Calculated properties

Neutral Fe on the Al site (FeAl) in hexagonal Zr₆FeAl₂ (space group P6̄2m, #189) (27-atom cell) was studied in revTPSS, where its density of states within about 0.4 eV of the Fermi energy equals 1.132 states/eV per atom.

Neutral vanadium on the Ti site in tetragonal TiV₂Sb (space group P4₂/mmc, #131) (32-atom cell) was studied in r2SCAN, where its mean radial displacement of the defect's first coordination shell (positive outward) equals -0.075 Å and its maximum host-atom displacement Δr_max equals 0.075 Å.

Within WC, hexagonal Na₃Ba₃SbBi₂ (space group P6̄2m, #189) is found to have a m_e* of 0.10 m_0.

Neutral Ga on the In site (GaIn) (site 1 of 2) in rhombohedral In₄GaAl₃Sb₈ (space group R3m, #160) (32-atom cell, from the pure elements) was studied in r²SCAN+SOC (remark: doubtful: it includes the strain energy of another functional's geometry), where its energy of formation equals 0.04 eV.

A Bi substitutional on Ge (BiGe) in triclinic Ge₂SnTe₄ (space group P1̄, #2) (1 in 10) was studied in PBEsol, where its substitution energy E_sub equals -0.13 eV.

Within HSE06, monoclinic SrPt₂In₂ (space group C2/m, #12) is found to have a computed VBM–CBM gap of 0.00 eV.

The (100) surface of V2MoO6 (space group P42/mnm) (4.7 Å film) was studied in r²SCAN+rVV10, where its E_vac − E_VBM equals 5.47 eV.

the trigonal Na₂SrO₂ (112̄0) surface (space group P3̄m1, #164) (9.4 Å film) was studied in r2SCAN, where its conduction band minimum below the vacuum level equals 1.41 eV.

Within HSE06, the tetragonal Ta₈Co (110) surface (space group I4/mmm, #139) (20.3 Å film) is found to have an E_vac − E_F of 4.97 eV.

the tetragonal BaCo₂N₂ (101) surface (space group I4/mcm, #140) (10.0 Å film) was studied in HSE06 (remark: doubtful: it includes the strain energy of another functional's geometry), where its surface energy equals 0.90 J/m^2.

A Sb substitutional on Zn (SbZn) (next to 1 Se and 3 Te) in trigonal Zn₂SeTe (space group P3m1, #156) (1 in 18) was studied in PBEsol+D3(BJ) (remark: doubtful: it includes the strain energy of another functional's geometry), where its substitution energy E_sub equals 2.78 eV.

the monoclinic Ag₄SiSe₄ (010) surface (space group Cm, #8) (8.8 Å film) was studied in HISS (remark: doubtful: it includes the strain energy of another functional's geometry), where its surface energy equals 0.21 J/m^2.

Within SOGGA, a Sr substitutional on Ba (SrBa) (site 1 of 2) in orthorhombic BaTiO₃ (barium titanate) (space group C222₁, #20) (1 in 6) (remark: doubtful: it includes the strain energy of another functional's geometry) is found to have a substitution energy E_sub of 0.17 eV.

tetragonal La₂GaAl₇ (space group P4̄m2, #115) was studied in AM05, where its density of states within about 0.4 eV of the Fermi energy equals 0.470 states/eV per atom.

Se substituting for Sb in Al2PSb (space group I-42d) (1 in 10) was studied in PET-OMat-S (machine-learned potential), where its substitution energy E_sub equals -0.84 eV.

An atomically thin sheet of hexagonal PtS₂ (platinum disulfide) (space group P6₃mc, #186) (4 layers) was studied in rev-vdW-DF2 (remark: doubtful), where its E_vac − E_VBM equals 6.07 eV.

The neutral B self-interstitial (Bᵢ) in triclinic NaBH₃ (space group P1̄, #2) (60-atom cell) was studied in PBEsol, where its computed largest E_g near the Fermi energy equals 2.605 eV and its computed E_LUMO − E_HOMO equals 0.686 eV.

Within WC, RuRhNi3 (space group Cm) is found to have a density of states within about 0.4 eV of the Fermi energy of 1.485 states/eV per atom.

A Fe substitutional on Ti (FeTi) in rhombohedral Zr₃TiN (space group R3̄m, #166) (1 in 7) was studied in MACE-MPA-0 (machine-learned potential), where its substitution energy E_sub equals 0.73 eV.

A neutral Ir vacancy in WMoRuIr (space group Pmmm) (32-atom cell, from the pure elements) was studied in MACE-MPA-0 (machine-learned potential), where its energy of formation equals 3.76 eV.

monoclinic Nb₂CrFeRu₂ (space group C2/m, #12) was studied in PBEsol, where its formation energy equals -0.13 eV/atom.

Within r2SCAN, a neutral Zn monovacancy (VZn) in trigonal CaZnGe (space group P31m, #157) (27-atom cell) is found to have a density of states within about 0.4 eV of the Fermi energy of 0.282 states/eV per atom.

L10 VPt was studied in WC, where its density of states within about 0.2 eV of the Fermi energy equals 0.714 states/eV per atom and its Fermi-surface average of v_F equals 4.483 10⁵ m/s.

Within PBEsol, the trigonal CoPdCuSn (112̄0) surface (space group P3m1, #156) (5.8 Å film) is found to have an E_vac − E_F of 4.45 eV.

monoclinic Zn₄Sn₂SiGeN₈ (space group Pm, #6) was studied in r2SCAN, where its average bond length from Ge to its 4 closest atoms equals 1.864 Å and its average bond length from Si to its 4 closest atoms equals 1.761 Å.

Within PBEsol, a Pb substitutional on Mg (PbMg) in orthorhombic magnesium metasilicate perovskite (1 in 8) is found to have a substitution energy E_sub of 6.46 eV.

A Sc substitutional on Sr (ScSr) in trigonal SrLaCu₂As₂ (space group P3̄m1, #164) (1 in 4) was studied in HISS, where its density of states within about 0.4 eV of the Fermi energy equals 0.353 states/eV per atom.

In substituting for Ga in BaMg2Ag2Ga2 (space group R-3m) (1 in 8) was studied in HSE06, where its substitution energy E_sub equals 0.02 eV.

Within r2SCAN, rhombohedral AgHg₃SbO₆ (space group R3̄c, #167) is found to have a lattice parameter along the a axis of 9.656 Å, a c-axis length of 12.59 Å, a volumetric mass density of 9.091 g cm⁻³, an average nearest-neighbor distance of 2.066 Å and an average bond length from Sb to its 6 closest atoms of 2.003 Å. Experiment gives it a = 9.627, c = 12.601 Å (293 K, diffraction).

Within HISS, the neutral O self-interstitial (Oᵢ) in monoclinic K₂H₂FeOF₅ (space group C2/c, #15) (44-atom cell) is found to have a computed largest E_g near the Fermi energy of 5.404 eV, a computed E_LUMO − E_HOMO of 5.404 eV, a total magnetic moment per cell of 20 μB and a largest single-site spin moment (m_max) of 4.289 μB.

Within r²SCAN+D3(BJ)+SOC, rhombohedral aluminum carbide is found to have a computed largest E_g near the Fermi energy of 1.701 eV and a computed E_LUMO − E_HOMO of 1.701 eV. Experimentally, Al4C3 (R-3m) has a band gap of 2.0 eV (approximate value).

A neutral P vacancy (site 2 of 6) in Ga2B2P3Sb (space group P1) (32-atom cell) was studied in r2SCAN (remark: doubtful: the result may have an error that comes from the set-up or the analysis), where its mean radial displacement of the defect's first coordination shell (positive outward) equals 0.294 Å.